Computed values

Compound & Space group & System & Theory & Calculated band gap Eg [eV] & lab value \\
\hline
C₂Hf₂Ti & R3̄m, No. 166 & - & optB88-vdW & 0.00 & - \\
rock-salt CdS & Fm-3m & -0.5% uniaxial strain along [111] & GLLB-SC & 0.91 & unstrained CdS (hexagonal): band gap 2.5 eV (direct, bulk) \\
Pb₂Se₃Zn & Cc, No. 9 & at the lattice parameters of Cd₂ZnSe₃ & HSE06 & 0.92 & - \\
Y2O2Te & I4/mmm & at 10 GPa & DD-RSH-CAM & 1.99 & - \\
Se₂Si & I4̄2d, No. 122 & - & SCAN & 2.80 & Se2Si (phase not stated): band gap 2.4 eV \\
HfPdZnZr & P4mm, No. 99 & - & r2SCAN & 0.00 & - \\
O₂SeY₂ & P3̄m1, No. 164 & - & r2SCAN & 2.58 & - \\
FePd7 & Fm-3m & - & HSE06 & 0.00 & - \\
In3P2As & C222 & - & r²SCANh & 1.18 & - \\
LiNbO3-type ZnGeO3 & R3c & +5.4% shear strain between [1-100] and [11-20] & LDA & 1.75 & - \\
Al₃NiRu₂ & P3̄m1, No. 164 & - & rSCAN & 0.00 & - \\
MnRe3Ga4Si4 & I4mm & +3% uniaxial strain along [110], other dimensions held & revPBE0 & 1.65 & - \\
BMgN₂Na & I4̄m2, No. 119 & - & r2SCAN & 2.23 & - \\
BGa₃P₄ & P4̄m2, No. 115 & +2.25% biaxial strain in (001), no Poisson relaxation & LDA & 0.53 & - \\
ordered In₀.₅Ga₀.₅S & I4/mcm, No. 140 & - & HSE06 & 0.52 & - \\
CuPt₄ & I4/m, No. 87 & +0.8% (001) biaxial strain & r2SCAN & 0.00 & - \\
Cs4Cu4Te3Se & Cm & -1.5% uniaxial strain along [100] & PBEsol & 1.42 & - \\
IrRuSr₄ & P4/mmm, No. 123 & - & HSE06 & 0.00 & - \\
Ba3BeN2S & P4/mmm & - & HSE06 & 0.95 & - \\
Al₂O₆W & P3̄1m, No. 162 & - & r²SCAN+D3(BJ)-ATM & 2.83 & - \\
Kr & P63/mmc & at 1 GPa & HSE06+D3 & 8.75 & Kr (Fm-3m) at ambient pressure: band gap 11.6 eV (exciton series limit in absorption and reflection) \\
BrCs₂I₃Mg & Immm, No. 71 & - & evGW0@r²SCAN & 5.47 & - \\
SrYAgSe3 & Cmcm & - & LDA (VWN) & 1.33 & - \\
MoN2 & P63/mmc & +2.4% uniaxial strain along [1-100], other dimensions held & HSE06 & 1.45 & - \\